First-principles data

We ran DFT-HSE06 on titanium(III) oxide (Ti2O3) (space group Immm, orthorhombic) and found that its atomic volume is 11.1 Å3/atom. Experimentally, Ti2O3 (R-3c) has a volume of 10.53 Å³/atom (diffraction).

When metaarsenic acid (HAsO3) (space group C2/c, monoclinic) is calculated with rev-vdW-DF2, the atomic volume is 9.7 Å3/atom.

We ran DFT-PBEsol on LiRe2Al (space group P4mm, tetragonal) and found that its atomic volume is 13.8 Å3/atom.

When chromium aluminum carbide MAX phase is calculated with DFT-PBEsol, the atomic volume is 10.8 Å3/atom.

When Mg4CrN4Se (space group I-4, tetragonal) is calculated with r²SCAN+rVV10, the atomic volume is 13.7 Å3/atom.

We ran DFT-r2SCAN on NaSc2Al7C7 (space group P-6m2, hexagonal) and found that its atomic volume is 12.1 Å3/atom.

When K4MgI6 (space group R-3c, rhombohedral) is calculated with r²SCAN+rVV10, the atomic volume is 39.7 Å3/atom.

When Li2Y4W7O22 (space group P3, trigonal) is calculated with DFT-r2SCAN, the atomic volume is 12.2 Å3/atom.

When CsKIn2F6 (space group P21/m, monoclinic) is calculated with r²SCAN+rVV10, the atomic volume is 19.4 Å3/atom.

When La2ThTiO7 (space group Cmcm) is calculated with DFT-HSE06, the atomic volume is 13.9 Å3/atom.

We ran DFT-r2SCAN on bismuth niobate (BiNbO4) (space group Cc, monoclinic) and found that its atomic volume is 14.1 Å3/atom. Measurements on BiNbO4 (P-1) find a volume of 13.55 Å³/atom (diffraction).

When Nb2W7C8O2 (space group R3m) is calculated with DFT-r2SCAN, the atomic volume is 10.8 Å3/atom.

When Ba15PbThSn15O48 (space group P1, triclinic) is calculated with B3LYP, the atomic volume is 14.8 Å3/atom.

When Sr8CoMn7Se8O48 (space group P312, trigonal) is calculated with r²SCAN+U, the atomic volume is 12.5 Å3/atom.

When GeTeSe (space group P-4) is calculated with r²SCAN+rVV10, the atomic volume is 30.3 Å3/atom.

When SrLa2W2ReN9 (space group P-1) is calculated with DFT-r2SCAN, the atomic volume is 17.7 Å3/atom.